1. YIrC (space group P4_2/mmc, #131): DFT (r2SCAN) (remark: the magnetic order is undecided) maximum magnetic moment on an individual atom 0.07 Bohr magnetons, absolute DOS spin polarization at E_F 6 %, magnetic energy difference ΔE = E_other − E_FM (lowest-energy other order) 1 meV per magnetic atom
2. Nb4CoGe (space group I422, #97): DFT (r2SCAN) maximum magnetic moment on an individual atom 1.04 Bohr magnetons, magnetic polarization J 0.00 T, absolute DOS spin polarization at E_F 0.0 %, magnetic energy difference ΔE = E_other − E_FM (lowest-energy other order) -45.5 meV per magnetic atom
3. KNb2S4 (space group P-6m2, #187): r²SCAN+rVV10 maximum magnetic moment on an individual atom 0.13 Bohr magnetons, absolute DOS spin polarization at E_F 41 %
4. FeIr7 (space group P4/mmm, #123): DFT (r2SCAN) maximum magnetic moment on an individual atom 3.04 Bohr magnetons, magnetic polarization J 0.00 T, absolute DOS spin polarization at E_F 0.0 %, magnetic energy difference ΔE = E_other − E_FM (lowest-energy other order) -111 meV per magnetic atom
5. Li2CoF5 (space group C2/m, #12): r²SCAN+U maximum magnetic moment on an individual atom 3.11 Bohr magnetons, magnetic polarization J 0.00 T, magnetic energy difference ΔE = E_other − E_FM (lowest-energy other order) -2 meV per magnetic atom
6. CuNiCr2O6 (space group R3, #146): r²SCAN+U maximum magnetic moment on an individual atom 2.11 Bohr magnetons, magnetic polarization J 0.12 T
7. Bi2Ti2PoS4 (space group P-6m2, #187): r²SCAN+D4 (remark: the magnetic order is undecided) maximum magnetic moment on an individual atom 0.28 Bohr magnetons, magnetic polarization J 0.02 T, absolute DOS spin polarization at E_F 7 %, magnetic energy difference ΔE = E_other − E_FM (lowest-energy other order) 0.0 meV per magnetic atom
8. CuBr2 (space group C2/m): r²SCAN+rVV10 maximum magnetic moment on an individual atom 0.47 Bohr magnetons, magnetic polarization J 0.00 T, magnetic energy difference ΔE = E_other − E_FM (lowest-energy other order) -33 meV per magnetic atom [measured: ordered moment 0.39 μB (for Cu, at 1.8 K, by neutron diffraction, on a powder)]
9. BaCo2Ge2O7 (space group Pnma, #62): DFT (r2SCAN) maximum magnetic moment on an individual atom 2.45 Bohr magnetons, magnetic polarization J 0.00 T, magnetic energy difference ΔE = E_other − E_FM (lowest-energy other order) -22 meV per magnetic atom
10. BaCo6Ni6B6 (space group R-3m, #166): DFT (r2SCAN) maximum magnetic moment on an individual atom 0.60 Bohr magnetons, magnetic polarization J 0.23 T, absolute DOS spin polarization at E_F 33 %, magnetic energy difference ΔE = E_other − E_FM (lowest-energy other order) 6 meV per magnetic atom
11. Ni3FeO4 (space group Fmmm, #69): r²SCAN+U maximum magnetic moment on an individual atom 3.42 Bohr magnetons, magnetic polarization J 0.00 T, magnetic energy difference ΔE = E_other − E_FM (lowest-energy other order) -92 meV per magnetic atom
12. Li2FeInO4 (space group Pmm2, #25): DFT (r2SCAN) maximum magnetic moment on an individual atom 3.62 Bohr magnetons, magnetic polarization J 0.00 T, magnetic energy difference ΔE = E_other − E_FM (lowest-energy other order) -187 meV per magnetic atom
13. Ba2FeIO6 (space group Fm-3m, #225): DFT (r2SCAN) (remark: the magnetic order is undecided) maximum magnetic moment on an individual atom 3.77 Bohr magnetons, magnetic polarization J 0.00 T
14. Y2Rh4TlPb (space group R-3m, #166): DFT (r2SCAN) maximum magnetic moment on an individual atom 0.22 Bohr magnetons, magnetic polarization J 0.06 T, absolute DOS spin polarization at E_F 55 %, magnetic energy difference ΔE = E_other − E_FM (lowest-energy other order) 5 meV per magnetic atom
15. Mg2RuRh (space group Pmmn, #59): DFT (r2SCAN) maximum magnetic moment on an individual atom 0.86 Bohr magnetons, magnetic polarization J 0.00 T, absolute DOS spin polarization at E_F 0.0 %
16. YNi2RhPt2 (space group Cmmm, #65): DFT (r2SCAN) (remark: the magnetic order is undecided) maximum magnetic moment on an individual atom 0.26 Bohr magnetons, magnetic polarization J 0.00 T, absolute DOS spin polarization at E_F 0.0 %, magnetic energy difference ΔE = E_other − E_FM (lowest-energy other order) -1 meV per magnetic atom
17. HfCoGe (space group Pnma, #62): DFT (r2SCAN) maximum magnetic moment on an individual atom 1.01 Bohr magnetons, magnetic polarization J 0.24 T, absolute DOS spin polarization at E_F 18 %, magnetic energy difference ΔE = E_other − E_FM (lowest-energy other order) 9 meV per magnetic atom
18. LiTi2Zn2Al (space group P4/mmm, #123): DFT (r2SCAN) maximum magnetic moment on an individual atom 0.77 Bohr magnetons, magnetic polarization J 0.00 T, absolute DOS spin polarization at E_F 0.0 %, magnetic energy difference ΔE = E_other − E_FM (lowest-energy other order) -10 meV per magnetic atom
19. MoCrP2 (space group P-6m2, #187): DFT (r2SCAN) maximum magnetic moment on an individual atom 2.27 Bohr magnetons, magnetic polarization J 0.00 T, absolute DOS spin polarization at E_F 0.0 %, magnetic energy difference ΔE = E_other − E_FM (lowest-energy other order) -25 meV per magnetic atom
20. Eu2SnCl6 (space group I4/mmm): r²SCAN+rVV10 (remark: the magnetic order is undecided) maximum magnetic moment on an individual atom 6.88 Bohr magnetons, magnetic polarization J 0.67 T, absolute DOS spin polarization at E_F 82 %, magnetic energy difference ΔE = E_other − E_FM (lowest-energy other order) 0.0 meV per magnetic atom
21. Cu3NiS8 (space group R-3, #148): DFT (r2SCAN) maximum magnetic moment on an individual atom 1.17 Bohr magnetons, magnetic polarization J 0.07 T, absolute DOS spin polarization at E_F 22 %, magnetic energy difference ΔE = E_other − E_FM (lowest-energy other order) 34 meV per magnetic atom
22. YbPd2Sn (space group Fm-3m, #225): DFT (r2SCAN) (remark: the magnetic order is undecided) maximum magnetic moment on an individual atom 0.40 Bohr magnetons, magnetic polarization J 0.06 T, absolute DOS spin polarization at E_F 72 %, magnetic energy difference ΔE = E_other − E_FM (lowest-energy other order) 2 meV per magnetic atom [measured: ordered moment 1.4 μB (for Yb, at a low temperature, by neutron diffraction, on a polycrystal)]
23. LiFeS2 (space group I-42d): r²SCAN+rVV10 maximum magnetic moment on an individual atom 3.42 Bohr magnetons, magnetic polarization J 0.00 T, magnetic energy difference ΔE = E_other − E_FM (lowest-energy other order) -502 meV per magnetic atom
24. schafarzikite-type MnSb2O4: DFT (r2SCAN) maximum magnetic moment on an individual atom 4.14 Bohr magnetons, magnetic polarization J 0.00 T, magnetic energy difference ΔE = E_other − E_FM (lowest-energy other order) -39 meV per magnetic atom [measured: ordered moment 4.52 μB (for Mn, neutron powder diffraction)]